{"compound": "Li4BeN2", "space_group": "R-3m", "system": "start: r²SCAN", "method": "GW (G₀W₀@r2SCAN)", "theoretical E_gap [eV]": 3.66}
{"compound": "thallium(I) metavanadate", "space_group": "Pbcm", "method": "hybrid DFT (HSE06)", "theoretical E_gap [eV]": 4.03}
{"compound": "Ru3Mn3CaP4", "space_group": "P-6m2", "method": "DFT (r2SCAN)", "theoretical E_gap [eV]": 0.00}
{"compound": "Rb3Fe2Cl9", "space_group": "P-3m1", "method": "r2SCAN+U", "theoretical E_gap [eV]": 2.22}
{"compound": "MgBeO2", "space_group": "Pna21", "method": "hybrid DFT (HSE06)", "theoretical E_gap [eV]": 6.58}
{"compound": "Ni4ZnO5", "space_group": "C2/m", "method": "r2SCAN+U", "theoretical E_gap [eV]": 2.87}
{"compound": "NbBiBa2O6", "space_group": "R-3", "lab value": "NbBiBa2O6 (double perovskite, R-3): band gap = 2.8 eV (film, 300 K, UV-vis-NIR absorption)", "method": "hybrid DFT (HSE06)", "theoretical E_gap [eV]": 3.15}
{"compound": "ZnNi4SrSi3", "space_group": "Cmcm", "method": "DFT (r2SCAN)", "theoretical E_gap [eV]": 0.00}